DFT results

At the DFT (PBEsol) level, CdZnSe2 (P63mc) shows an effective mass of electrons of 0.07 m_0.
At the r2SCAN meta-GGA level, In<sub>2</sub>AlPAs<sub>2</sub> (Imm2) (under +1.5% shear between [010] and [001]) shows an effective mass of electrons of 0.08 m_0.
At the DFT (PBE) level, GeSiN<sub>2</sub>O (Cm) (uniaxially strained by +1% along [010]) shows an effective mass of electrons of 0.45 m_0.
According to DFT-LDA, hafnium zirconate (HfZrO<sub>4</sub>) (P-4m2) ((001) biaxial strain, ε = +1.6%) has an effective mass of electrons of 0.80 m_0.
According to SCAN, LiSi<sub>2</sub>N<sub>3</sub> (Cmc2<sub>1</sub>) has an effective mass of electrons of 0.79 m_0.
When unstrained CdGa2S4 (I-4) is measured, the electron mass is 0.21 m_e (single crystal, along c, 10 K, analysis of measured exciton spectra). At the DFT (PBEsol) level, cadmium gallium sulfide (CdGa<sub>2</sub>S<sub>4</sub>) (Fd-3m) (uniaxially strained by +1.2% along [001]) shows an effective mass of electrons of 0.11 m_0.
According to r2SCAN meta-GGA, the silver aluminum gallium oxide Ag<sub>6</sub>Al<sub>5</sub>GaO<sub>12</sub> (P-31m) has an effective mass of electrons of 0.49 m_0.
According to PBEsol+D3(BJ), silver aluminium oxide (AgAlO<sub>2</sub>) (P6<sub>3</sub>/mmc) has an effective mass of electrons of 0.50 m_0.